Simulation summary

Task: estimate the PBEsol result for a neutral germanium-site vacancy in orthorhombic GeSi2N4 [Imma, no. 74] (pure-element reservoirs, 28-atom supercell).
Answer: E_form 7.10 eV

Task: estimate the PET-MAD-S 1.6+D3(BJ) (machine-learned potential) result for rhombohedral antimony telluride (Sb2Te3) [R-3m, no. 166].
Answer: atomic volume 32.9 Å³/atom
When it is measured, the volume is 31.97 Å³/atom (302 K, diffraction).

Q: What does SevenNet-l3i5 (machine-learned potential) give for a neutral vanadium-site vacancy (4-fold site) in rhombohedral VCoNiSi3 [R3m, no. 160] (pure-element reservoirs, 36-atom supercell)?
A: The E_form is 1.33 eV.

Q: What does PBE give for a (0001) slab of FeCo2 (~12 Å thick ({111} of the parent cubic lattice), outermost Co replaced by Pd)?
A: The mean nearest-neighbour (NN) spacing is 2.496 Å, the vertical height h between the lowest and highest atoms is 10.68 Å and the minimum distance d_min from a substitution site to any atom in the rest of the slab is 2.664 Å.

Task: estimate the PBEsol result for a (001) slab of Fe2CoO3 (around 13 Å in thickness).
Answer: a-axis length 2.997 Å, mean nearest-neighbour (NN) spacing 2.071 Å and vertical height h between the lowest and highest atoms 10.78 Å

Task: estimate the PBEsol result for monoclinic Zr5C2N3 (100) [C2/m, no. 12] (3.6-Å-thick slab).
Answer: electronic DOS in a window of about ±0.2 eV centered on the Fermi energy 0.372 states/eV per atom

Q: What does HSEsol give for the (11-20) face of hexagonal aluminum monoxycarbide (Al2CO) [P-6m2, no. 187] (3.5-Å-thick slab)?
A: The EA is 3.02 eV.

Q: What does PBEsol give for silver substituting for strontium in fluorite-type strontium fluoride (substituted fraction x = 1/8)?
A: The substitutional energy is 9.36 eV.